Calculated properties

When Ca₅Y₄Ge₁₀ (Cmmm, orthorhombic) is calculated with DFT (PBEsol), the theoretical density is 4.92 g cm⁻³ and the electronic DOS g(EF) is 0.35 per eV per atom.

We ran r2SCAN meta-GGA on Hf₈Ge₁₅RuO₄₈ (P1, triclinic) and found that its theoretical density is 5.59 g cm⁻³, its formation energy ΔEcp relative to the most competing phases is 107 meV per atom and its atomisation energy per atom is 5.84 eV per atom.

We ran r2SCAN meta-GGA on the (310) surface plane of trilithium tantalate (I4̄3m, cubic) and found that its surface energy per unit area is 0.9 J m⁻².

When BaIr₂P₄ (I4/mmm, tetragonal) is calculated with r2SCAN meta-GGA, the average volume per atom is 19 Å3/atom.

We ran r2SCAN meta-GGA on PtAg2F (R3m) and found that its formation enthalpy is -0.6 eV per atom.

We ran DFT (PBEsol) on uranium trisilicide (Pm3̄m, cubic) and found that its average volume per atom is 16 Å3/atom. Experimentally, USi3 (Pm-3m) has a volume of 16.44 Å³/atom (diffraction).

When Sr₂MgSi₂ (P4/mbm, tetragonal) is calculated with r2SCAN meta-GGA (remark: the magnetic order is undecided), the largest atom-resolved magnetic moment is 0.05 μ_B, the saturation magnetic polarisation Js is 0.05 T and the magnitude of the spin polarization at the Fermi level is 16 %.

We ran r2SCAN meta-GGA on Mg₃Pt₆HgGa₂ (I4/mmm, tetragonal) and found that its average volume per atom is 15 Å3/atom.

When germanium ditelluride (P6₃mc, hexagonal) is calculated with r²SCAN+rVV10, the formation enthalpy is 0.1 eV per atom.

When Sr5O2(AsO4)2 (P21) is calculated with HSEsol, the computed smallest valence-to-conduction band separation at the same k-point is 4.27 eV, the theoretical density is 4.58 g cm⁻³ and the formation energy ΔEcp relative to the most competing phases is 72 meV per atom.

We ran r²SCAN+rVV10 on Zn5Sb2Te4 (P42/mnm) and found that its formation enthalpy is -0.3 eV per atom.

We ran r²SCAN+rVV10 on AcGa₂ (P6/mmm, hexagonal) and found that its theoretical density is 7.89 g cm⁻³, its atomisation energy per atom is 4.07 eV per atom and its electronic DOS g(EF) is 0.447 per eV per atom.

We ran r²SCAN+U ΔSCF, scaled to measurement on strontium oxyorthosilicate (P4/ncc, tetragonal) and found that its estimated energy of the first Ce³⁺ 4f–5d absorption band is 3.04 eV.

When Li4Sr3CaGa2Al2N8 (P-1) is calculated with r2SCAN meta-GGA, the computed band gap is 2.8 eV.

We ran r²SCAN+rVV10 on LiSn₂O₃(OH)₃ (P1, triclinic) and found that its theoretical density is 4.77 g cm⁻³ and its atomisation energy per atom is 4.36 eV per atom.

We ran G0W0@r²SCAN on Ge₉Se₁₆F₄ (I4̄, tetragonal) and found that its computed QP gap at the G0W0 level is 3.10 eV.